Simulation summary

CaBaH2O2At2 (space group Cm, #8) by HSE06 -> lattice constant a 12.76 Å, lattice constant b 4.422 Å, lattice constant c 7.811 Å, density 5.057 g/cm³, mean distance to the nearest neighbour 1.893 Å, β of the conventional cell 109.8 °
InScN2 (space group I4_1/amd, #141), at p = 10 GPa by r2SCAN -> lattice constant a 4.532 Å, lattice constant c 9.008 Å, density 6.742 g/cm³, mean distance to the nearest neighbour 2.217 Å, shortest distance from In to its first shell of neighbours 2.267 Å, longest distance from In to its first shell of neighbours 2.304 Å
InAg (space group C2/m, #12) by PBEsol -> lattice constant a 5.079 Å, lattice constant b 3.489 Å, lattice constant c 4.848 Å, density 9.155 g/cm³, mean distance to the nearest neighbour 2.852 Å, β of the conventional cell 109.9 °
SiP (space group P-3m1, #164), -2% equibiaxial strain in (0001) by r2SCAN+D3(BJ) -> lattice constant a 3.450 Å, lattice constant c 7.733 Å, density 2.461 g/cm³, mean distance to the nearest neighbour 2.233 Å, shortest distance from P to its first shell of neighbours 2.233 Å, longest distance from P to its first shell of neighbours 2.233 Å; vs lab value: unstrained SiP (Cmc21): density = 2.4 g/cm³ (powder)
FeMn3Hf2 (space group R-3m, #166), +2% axial strain in the [0001] direction by PBEsol -> lattice constant a 4.791 Å, lattice constant c 12.35 Å, density 11.72 g/cm³, mean distance to the nearest neighbour 2.550 Å, shortest distance from Mn to its first shell of neighbours 2.396 Å, longest distance from Mn to its first shell of neighbours 2.479 Å
TiNb2Si2 (space group P4/mbm) by r2SCAN -> lattice constant a 6.667 Å, lattice constant c 3.494 Å, density 6.198 g/cm³, mean distance to the nearest neighbour 2.514 Å, mean distance from Ti to its 4 nearest neighbours 2.626 Å
Ag3PdNi (space group P2/m) by PBEsol -> lattice constant a 4.802 Å, lattice constant b 2.777 Å, lattice constant c 11.32 Å, density 10.86 g/cm³, mean distance to the nearest neighbour 2.692 Å, β of the conventional cell 97.94 °
orthorhombic ZnGeN2 (space group Pna2_1, #33) by HSE06 -> lattice constant a 5.452 Å, lattice constant b 6.436 Å, lattice constant c 5.184 Å, density 6.061 g/cm³, mean distance to the nearest neighbour 1.897 Å, mean distance from Ge to its 4 nearest neighbours 1.858 Å; vs lab value: a = 5.454, b = 6.441, c = 5.194 Å (diffraction, on the paper's own axes)